Calculated properties

AlBNP [No. 156], +1% strain along [11-20], no Poisson relaxation
functional: DFT-PBEsol
remark: doubtful
CBM effective mass: 0.42 mₑ

wurtzite ZnO [P63mc], +3.6% biaxial strain in the (0001) plane, other dimensions held
functional: DFT-PBEsol
CBM effective mass: 0.12 mₑ
measured: unstrained ZnO (hexagonal (C6v), P63mc): electron mass 0.28 m_e (single crystal)

yttrium aluminum nitride (YAlN2) [No. 156]
functional: DFT (LDA)
CBM effective mass: 0.26 mₑ

antifluorite Li2Se [No. 225], under uniaxial strain of +1.6% in the [001] direction
functional: DFT (r2SCAN)
CBM effective mass: 0.38 mₑ

InB3N4 [No. 215], +1.5% biaxial strain parallel to (001)
functional: DFT (r2SCAN)
CBM effective mass: 0.87 mₑ

cristobalite-type BAsO4, 10 GPa
functional: DFT-PBEsol
CBM effective mass: 0.61 mₑ

reidite (ZrSiO4)
functional: DFT-PBEsol
remark: doubtful
CBM effective mass: 3.44 mₑ

GaBP2 [No. 156]
functional: LDA (VWN)
remark: doubtful: the gap is so narrow that the bands may be inverted
CBM effective mass: 0.32 mₑ

calcium fluoride (CaF2) [No. 225], +1% biaxial strain parallel to (111)
functional: DFT (LDA)
CBM effective mass: 0.55 mₑ

gallium yttrium nitride (GaYN2) [No. 115]
functional: DFT-PBE
CBM effective mass: 0.22 mₑ

alpha-rhombohedral B
functional: DFT (r2SCAN)
remark: doubtful
CBM effective mass: 0.74 mₑ
measured: B (β-rhombohedral, R-3m): electron mass 4.5 m_e

Al2BP3 [I-4m2]
functional: DFT-PBEsol
CBM effective mass: 0.33 mₑ

cadmium telluride (CdTe), -0.5% biaxial strain parallel to (001)
functional: GLLB-SC
CBM effective mass: 0.09 mₑ
measured: unstrained CdTe (F-43m): electron mass 0.096 m_e

zincblende AlP
functional: PW91
CBM effective mass: 0.33 mₑ

MgCN2 [No. 166], biaxially strained by +2.4% in the (0001) plane, cell otherwise fixed
functional: DFT-PBEsol
CBM effective mass: 0.94 mₑ

SnCN2 [R-3m]
functional: DFT-PBE
CBM effective mass: 0.49 mₑ

rhombohedral NaN3, initialized in the R-3m phase
functional: DFT (r2SCAN)
CBM effective mass: 1.49 mₑ

YLuP2O8 [No. 119]
functional: mBJ
remark: doubtful
CBM effective mass: 2.95 mₑ

gallium phosphide (GaP)
functional: DFT (r2SCAN)
CBM effective mass: 0.30 mₑ
measured: electron mass 0.25 m_e (n-type, cyclotron mass, B along [100], pulsed-field cyclotron resonance)

InBPSb [No. 156]
functional: LAK
CBM effective mass: 0.28 mₑ

wurtzite ZnS, 2.5 GPa
functional: PBE+D3
CBM effective mass: 0.18 mₑ
measured: ZnS (P63mc) at ambient pressure: electron mass 0.28 m_e (experimental value quoted from Madelung's 1992 compilation)

cubic Rb2S, 4 GPa
functional: DFT-PBEsol
CBM effective mass: 0.33 mₑ

potassium lanthanum telluride (KLaTe2) [No. 166]
functional: PBEsol+D3(BJ)
CBM effective mass: 0.54 mₑ

B1 NaBr
functional: revTPSS
CBM effective mass: 0.33 mₑ